According to r²SCAN+rVV10, Bi2O3 (Fd-3m) has a volume of 17.5 Å³/atom. In experiments on Bi2O3 (P-421c), the volume is 16.88 Å³/atom (diffraction). According to r²SCAN+rVV10, GaGeTe (R-3m) has a formation energy of -0.28 eV/atom. At the DFT-r2SCAN level, Nb5Si3 (I4/mcm) shows a phonon-limited resistivity at 300 K along the best direction in r2SCAN of 24.06 μΩ cm, a ratio of the highest to the lowest resistivity by direction in r2SCAN of 1.08, a phonon-limited resistivity at 77 K by Ziman's formula in r2SCAN of 2.73 μΩ cm, a rise of the phonon-limited resistivity with temperature at 300 K in r2SCAN of 0.388 % per K, a Drude lifetime of the electrons at 300 K in r2SCAN of 13.9 fs and a plasma energy in r2SCAN of 3.73 eV. At the r²SCAN with independent particles and r²SCAN's gap, at long wavelengths level, S3Zr (P21/m) (gap: own, wavelength: 589, thickness: 500) shows a long-wave refractive index by independent particles of 2.77 and a long-wave birefringence by independent particles of 0.263. According to DFT-r2SCAN, BaC4N4Pt (Immm) has a calculated band gap of 3.68 eV. According to DFT-HSE06, orthorhombic NiSiTi has a calculated band gap of 0.00 eV. According to DFT-r2SCAN, InMnNaS3 (R3m) has a magnetisation with spins free to turn of 0.00 T and a net moment per magnetic atom with spins free to turn of 0.00 μB. At the DFT-PBE level, Na4SiS4 (P-421c) shows a bulk modulus of 18 GPa. According to DFT-r2SCAN, Ac2AgMg (Fm-3m) has a density of 7.33 g/cm³, a cohesive energy of 3.03 eV/atom and a states at Fermi level of 0.999 per eV per atom. At the DFT-r2SCAN level, BClF4K2 (P-4m2) shows a magnetic moment of 0.00 μB/atom. According to DFT-r2SCAN, AgKO2 (Cmcm) has a calculated least direct gap of 1.70 eV. At the r²SCAN+U level, Mn2F5 (P-1) shows a formation energy of -2.83 eV/atom. According to DFT-r2SCAN, CeLuO3 (Pnma) has a formation energy of -3.74 eV/atom. At the HSEsol level, vacancy-ordered double perovskite Cl6Rb2Sn shows a calculated least direct gap of 3.97 eV, a density of 3.23 g/cm³ and an energy above competing phases of -132 meV/atom. Measurements on it find an optical gap of 4.42 eV (powder, diffuse reflectance). According to DFT (LDA), AsCV3 (Pnma) has a volume of 11.4 Å³/atom. Experimentally, AsCV3 (Cmcm) has a volume of 12.21 Å³/atom (diffraction). According to DFT-HSE06, ordered NaAsSe1.5S0.5 (P1) has a calculated band gap of 1.79 eV. At the DFT-r2SCAN level, IrNi3PtRe3 (P-6m2) shows a volume of 13.2 Å³/atom. According to DFT-r2SCAN, cubic perovskite CaH3Rb has a volume of 18.4 Å³/atom. When it is measured, the volume is 18.80 Å³/atom (diffraction). According to DFT-r2SCAN, CuGaMgRu (F-43m) has a shear modulus of 44 GPa and a Young's modulus of 119 GPa. At the r²SCAN+rVV10 fit to orders, mean field level, AsMn2NaTe (I41md) (transition: Néel) shows a mean-field Néel temperature by the fit to orders of 1370 K. At the r²SCAN+rVV10 level, TiTa4C5 (I4/m) shows a volume of 10.9 Å³/atom. According to r²SCAN+U, Al3Li3Ni4O10 (P2/m) has a magnetic moment of 0.00 μB/atom. According to r²SCAN+rVV10, As2Ca3 (P-4m2) has a density of 2.72 g/cm³, an energy above competing phases of 225 meV/atom and a cohesive energy of 3.71 eV/atom. When As2Ca3 (phase not stated) is measured, the density is 3.031 g/cm³ (298 K). According to r²SCANh, InAlP2 (Pna21) has a magnetic moment of 0.00 μB/atom. According to DFT-r2SCAN, H2Hf2IrNi (P-1) has a volume of 12.1 Å³/atom. At the DFT-r2SCAN level, Ba2O3Ti (Immm) shows a calculated band gap of 0.00 eV. At the r²SCAN+U level, BiCrO3 (I-42d) shows a magnetic moment of 0.46 μB/atom. As measured, BiCrO3 (C2/c) has a saturation moment per atom of 0.01 μB (in a saturating field, approximate weak net moment of antiferromagnet, below 120 K). At the DFT-r2SCAN level, Pb2Th3O8 (I4/mmm) shows a density of 9.49 g/cm³, an energy above competing phases of 18 meV/atom and a cohesive energy of 6.82 eV/atom. At the r²SCAN+U level, O6PaRaU (P4/nmm) (remark: the magnetic order is undecided) shows a magnetic moment of 0.11 μB/atom. At the r²SCAN0 level, BeF6MgRb2 (Fm-3m) shows a calculated band gap of 11.39 eV. According to DFT-r2SCAN, Ca2Cd2LiTl (Cmcm) has a volume of 25.1 Å³/atom. At the r²SCAN+U level, Be2NiO10Si2Yb2 (P21/c) shows a density of 6.23 g/cm³ and an energy above competing phases of -11 meV/atom.